Calculated properties

alpha-TiNBr (space group Pmmn) was studied in GW (G0W0@r2SCAN), where its theoretical minimum direct energy gap equals 1.37 eV, its theoretical band gap with SOC equals 1.38 eV and its theoretical smallest direct gap including spin–orbit coupling (SOC) equals 1.38 eV. Within G0W0@HSE06, LaCuOSe (space group P4/nmm) (r²SCAN-relaxed geometry) is found to have a theoretical minimum direct energy gap of 3.14 eV. As measured, it has a band gap of 2.8 eV (direct). Rb$_8$I$_3$Cl$_4$ (space group C2/m) was studied in HSE06 hybrid DFT, where its theoretical minimum direct energy gap equals 0.75 eV and its theoretical band gap with SOC equals 0.52 eV. Within GW (G0W0@r2SCAN), delafossite CuScO$_2$ (space group R$\bar{3}$m) is found to have a theoretical minimum direct energy gap of 3.91 eV, a QP weight at the VBM of 0.68, a quasiparticle weight at the conduction band minimum of 0.78, a theoretical band gap with SOC of 3.82 eV and a theoretical smallest direct gap including spin–orbit coupling (SOC) of 3.89 eV. Measurements on it find an optical gap of 3.88 eV (3-layer polytype, powder, UV-vis absorption spectra).